crystal	symmetry	system	experimental value	theory	remark	result
HfZr2SnO8	Amm2	-0.5% biaxial strain in the (010) plane	-	DFT (PBE)	-	total energy per atom referenced to zero strain 0.488 meV atom⁻¹; mean in-plane stress σ∥ (positive = tensile) -1.115 GPa
GaInCu₂O₄	Pmma, No. 51	ε_[001] = +4.5%, uniaxial	-	DFT (PBE)	-	maximum distance from Cu to its first-shell neighbors 1.863 Å; ⟨ε⊥⟩ -1.047 %
4H-ZnSe	-	(0001) biaxial strain, ε∥ = +3.6%, ε⊥ = 0	unstrained ZnSe (zincblende, F-43m): band gap 2.7 eV (298 K)	DFT (PBEsol)	-	computed E_gap 0.9 eV
AgInI2	-	sheet, -0.8% uniaxial strain along a shortest lattice vector	-	DFT (PBE)	doubtful: the k-points may have missed a band edge, or a crossing of bands	CBM effective mass 0.61 m_0
Zn₇S₄Se₃	R3m, No. 160	-0.8% isotropic strain within the (0001) plane	-	DFT (PBEsol)	-	hole eff. mass (directional harmonic avg.) 0.358 m_0; total energy per atom referenced to zero strain 1.372 meV atom⁻¹; mean in-plane stress σ∥ (positive = tensile) -1.180 GPa
Tc₂Fe₂O₇	I4₁/amd, No. 141	-	-	PBE+U	-	a 7.116 Å; unit-cell parameter c 10.06 Å
RuSrSe₃	Pm-3m, No. 221	-	-	DFT (PBE)	-	heat of formation -0.5 eV atom⁻¹
K2NiF4-type SnBa₂O₄	-	(001) biaxial strain, ε∥ = +3%, ε⊥ = 0	-	rigid-ion Morse (force field)	without LO-TO splitting	highest Γ-point phonon frequency 585 cm⁻¹
InNi₂Tb₂	P4/mbm, No. 127	-	-	DFT (PBE)	-	heat of formation -0.5 eV atom⁻¹
ordered AlP₀.₆As₀.₄	R3m, No. 160	-	-	DFT (PBE)	without LO-TO splitting	highest Γ-point phonon frequency 452 cm⁻¹
TiMg₂GeO₆	R3, No. 146	-0.5% isotropic strain within the (0001) plane	-	rigid-ion Morse (force field)	-	volume 10 Å³ per atom
Ni₃Ho₂B₆	Cmmm, No. 65	-	-	DFT (PBE)	4f levels left out	computed gap between occupied and unoccupied bands at the sampled k-points (may overestimate the band gap, reported as 0 below 0.1 eV) 0.00 eV
cubic ZrSrO₃	-	-	-	PBE0@PBE	-	computed minimum direct band gap 6.249 eV
Nb₂LiNaO₆	R3, No. 146	+2.25% shear deformation between [0001] and [1-100]	-	HSE06@PBE	-	computed minimum direct band gap 5.054 eV
SnEuN₂	P3m1, No. 156	+0.8% isotropic strain within the (0001) plane	-	DFT (PBEsol)	-	average Fermi velocity 0.885 10⁵ m/s; maximum atom-resolved spin moment 6.446 μ_B
GeWO₅	I4mm, No. 107	-	-	DFT (PBE)	doubtful	hole eff. mass (directional harmonic avg.) 1.442 m_0
Sc₂Eu₂CAs₂	P-6m2, No. 187	-	-	DFT (PBEsol)	-	magnetization M 2.0 Bohr magnetons per atom
ordered Hg₀.₂Zn₀.₈Te	I-4m2, No. 119	-	-	DFT (PBEsol)	-	a 4.335 Å; unit-cell parameter c 30.85 Å; density 6.301 g/cm³; ⟨dNN⟩ 2.644 Å
V₂H	I4₁/amd, No. 141	-3% isotropic strain within the (001) plane	-	MACE-MPA-0 (machine-learned potential)	-	volume 10 Å³ per atom
Mo₂WTa	Cmm2, No. 35	-	-	DFT (PBE)	doubtful: it includes the strain energy of another functional's geometry	heat of formation -0.1 eV atom⁻¹
Ni	-	-	volume 10.94 Å³/atom (diffraction)	DFT (r2SCAN)	-	volume 11 Å³ per atom
PF₅	P6₃/mmc, No. 194	+2.25% shear deformation between [1-100] and [0001]	-	SevenNet-l3i5+D3(BJ) (machine-learned potential)	-	total energy per atom referenced to zero strain 0.058 meV atom⁻¹; shear component of the stress tensor 0.058 GPa
RuHf₃N₂	Cc, No. 9	-	-	PET-OMat-S (machine-learned potential)	-	lowest zone-centre optic mode frequency (negative when imaginary) 87.29 cm⁻¹
hcp Pd	-	+2.25% shear deformation between [1-100] and [0001]	-	DFT (PBEsol)	without LO-TO splitting	highest Γ-point phonon frequency 224 cm⁻¹